DFT results

PbGe2O6 in P-31m by r2SCAN -> volume 11 Å3/atom
Th<sub>4</sub>AlGe in I422 by r²SCAN+rVV10 -> volume 28 Å3/atom
Sr<sub>3</sub>TiO<sub>5</sub> in Pmmn by r2SCAN -> volume 15 Å3/atom
Mg<sub>5</sub>VN<sub>5</sub> in Pbcm by r2SCAN -> volume 11 Å3/atom
Ba2CuZn in P63/mmc by rev-vdW-DF2 -> volume 36 Å3/atom
Ca<sub>2</sub>Ga<sub>2</sub>GeO<sub>7</sub> in P2<sub>1</sub> by r2SCAN -> volume 13 Å3/atom
CaGe<sub>4</sub>O<sub>9</sub> in P321 by HSE06 -> volume 12 Å3/atom
BaSe<sub>2</sub>S in P-42<sub>1</sub>m by r2SCAN -> volume 28 Å3/atom
Y<sub>2</sub>InSn<sub>3</sub> in Cmmm by optB86b-vdW -> volume 25 Å3/atom
Ti<sub>2</sub>Ta<sub>3</sub>Mo<sub>4</sub> in P-3m1 by r2SCAN -> volume 16 Å3/atom
inverse Heusler Fe<sub>2</sub>CoAl by r2SCAN -> volume 12 Å3/atom
TlSn<sub>2</sub>Se<sub>3</sub> in Immm by r²SCAN+rVV10 -> volume 27 Å3/atom
Ba<sub>3</sub>PbBi<sub>2</sub>O<sub>9</sub> in C2/m by r2SCAN -> volume 16 Å3/atom
Ag3SbS4 in Pmn21 by r2SCAN -> volume 24 Å3/atom
Mg<sub>3</sub>Pd<sub>4</sub>Bi in R-3m by r2SCAN -> volume 17 Å3/atom
TaO(PO4) in P4/n by r2SCAN -> volume 12 Å3/atom; vs experiment: TaO(PO4) (P21/c): volume = 14.08 Å³/atom (diffraction)